Computed values

orthorhombic silver(I) selenate (001) surface in Fddd, #70, 12.5 Å film; hybrid DFT (HSE06); calculated smallest valence-to-conduction band gap at the same k-point 2.611 eV
BaMgF4 in Cmcm, (010) surface, 21.6 Å film; hybrid DFT (HSE06); calculated smallest valence-to-conduction band gap at the same k-point 8.727 eV [lab value: bulk BaMgF4 (Cmc21): optical gap = 9.5 eV (absorption onset from transmission and excitation spectra)]
Pb4SnSSe4 in C2/m; MS-PBEl; calculated smallest valence-to-conduction band gap at the same k-point 0.250 eV
Ba2Bi2S5 in C2/m; HISS+SOC (remark: doubtful: the k-points may have missed a band edge, or a crossing of bands); calculated smallest valence-to-conduction band gap at the same k-point 1.505 eV
orthorhombic RaMg₂S₃ (010) surface in Immm, #71, 5.2 Å film; DFT (PBEsol); calculated smallest valence-to-conduction band gap at the same k-point 2.830 eV
Ba2CdZnO2S2 in P3m1, (11-20) surface, 10.2 Å film; hybrid DFT (HSE06); calculated smallest valence-to-conduction band gap at the same k-point 3.359 eV
trigonal Rb₂MgFeH₆ (11-20) surface in P-3m1, #164, 11.9 Å film; hybrid DFT (HSE06); calculated smallest valence-to-conduction band gap at the same k-point 2.227 eV
tetragonal calcium tungsten oxide (100) surface in I4₁/amd, #141, 7.4 Å film; HISS; calculated smallest valence-to-conduction band gap at the same k-point 7.062 eV
monoclinic Be₂Zn₃SSe₄ in Cm, #8; DFT (r2SCAN); calculated smallest valence-to-conduction band gap at the same k-point 2.796 eV
rhombohedral HgZnSSe (11-20) surface in R3m, #160, 8.1 Å film; DFT-LDA; calculated smallest valence-to-conduction band gap at the same k-point 1.139 eV
trigonal CdHgSSe in P3m1, #156; hybrid DFT (HSE06); calculated smallest valence-to-conduction band gap at the same k-point 0.761 eV
Mg3BN3 in P63/m; DFT (r2SCAN); calculated smallest valence-to-conduction band gap at the same k-point 3.111 eV